V5Tl3O14 (P31m) / HSE06 hybrid DFT / theoretical min. direct gap: 2.94 eV / theoretical E_g (with SOC): 2.90 eV
Mg2SnSiS6O24 (R3) / r2SCANh / magnetic moment: 0.0 μB per atom
K2NiF4-type Ca2GeO4 (I4/mmm) / r2SCAN meta-GGA / volume: 12 Å³/atom [measured: Ca2GeO4 (Pnma): volume = 14.46 Å³/atom (295 K, diffraction)]
VTa4Ge3 (I4/mcm) / r2SCAN meta-GGA / formation energy: -0.4 eV/atom
AlGaV4N2 (P-6m2) / r2SCAN meta-GGA / shear modulus: 124 GPa / E: 297 GPa
geikielite (TiMgO3), ion: O, by: vacancy, directions: 1 / r2SCAN (on a learned potential's structures, which DFT didn't relax again where its forces were small, with any size correction from that potential's own relaxations) / activation energy for oxygen migration by the vacancy mechanism along the most favourable path: 0.79 eV
LiCs2AsO4 (Cmc21) / r2SCAN meta-GGA / shear modulus: 13 GPa / E: 35 GPa
MgBa3O (Pm-3m) / r2SCAN meta-GGA / shear modulus: 14 GPa / E: 35 GPa
wurtz-stannite ZnAg2SiS4 / HSE06 hybrid DFT / formation energy of the most stable exchange antisite pair: 0.47 eV
MoHfN (P4/nmm) / r2SCAN, quasi-harmonic to first order / mean linear thermal expansion coefficient at 300 K from r2SCAN: 5.7 ppm/°C / mean linear CTE (300–1000 K, r2SCAN): 6.5 ppm/°C / mode-averaged Grüneisen parameter at 300 K calculated with the r²SCAN functional: 1.71 / constant-volume thermal pressure coefficient at 300 K from the r2SCAN functional: 4.52 MPa/K
CrSiSe3 (R-3) / HSE06 hybrid DFT / theoretical E_g: 2.1 eV
TaRhP (Pnma) / r2SCAN meta-GGA / formation energy: -0.8 eV/atom
CaAlO4B (Ccc2) / HSE06 hybrid DFT / theoretical E_g: 6.6 eV
Nb3Te (Pm-3n), interstitial C / r2SCAN meta-GGA / binding energy of a single interstitial C atom: -2.33 eV / partial atomic volume of a single added C atom: 15.1 Å^3 / ΔM_tot of the cell on adding one C atom: 0.00 μB
Sc2GeSe4(310) slab (Fd-3m) / r2SCAN+rVV10 / specific surface energy: 0.6 J m-2
La3Ca3Ge4 (Amm2) / r2SCAN meta-GGA / volume: 28 Å³/atom
RbSbS2 (P-1) / r2SCAN+rVV10 / formation energy: -0.9 eV/atom
MgV3O9 (C2/c) / r2SCAN meta-GGA / volumetric swelling on lithium uptake: 0.0 % / V_avg for Li intercalation: 5.26 V / average binding energy per Li atom in the voids: 5.26 eV / number of Li atoms inserted per formula unit: 0.5 / energy above the convex hull of competing phases when fully loaded with lithium: 79 meV per atom
Bi2Pb2La (Cmcm) / r2SCAN+rVV10, harmonic / lowest zone-centre optical mode frequency calculated with r2SCAN (negative if imaginary): 24 1/cm / r2SCAN maximum zone-center phonon frequency without the nonanalytic correction: 114 1/cm / lowest r2SCAN vibrational frequency among modes that double the unit cell (negative for an imaginary mode): 10 1/cm / largest-magnitude imaginary frequency in the r2SCAN phonon spectrum (shown as negative, 0 if none): 0 1/cm / r²SCAN maximum phonon frequency ω_max: 115 1/cm / r2SCAN phonon frequency averaged over all modes: 64 1/cm
V2Mg3O8 (Cmce), P substituting for O (P_O) / r2SCAN, against HSE06's band edges / peak emission energy E_em of the defect: 3.07 eV / classical carrier capture barrier ΔE_b: 2.38 eV
BiYO3 (Cc) / r2SCAN meta-GGA / theoretical min. direct gap: 3.76 eV [measured: BiYO3 (defective fluorite-type cubic, Fm-3m): smallest direct gap = 3.6 eV (film, spectroscopic ellipsometry and optical transmission)]
Ti7MgLa10O30 (P3) / r2SCAN meta-GGA / magnetic moment: 0.0 μB per atom
Ga2Mo(10-10) slab (P6222) / r2SCAN meta-GGA (remark: perhaps lowered by a distortion) / specific surface energy: 1.3 J m-2
Sr2BaO3 (P-3m1) / r2SCAN+rVV10 / volume: 18 Å³/atom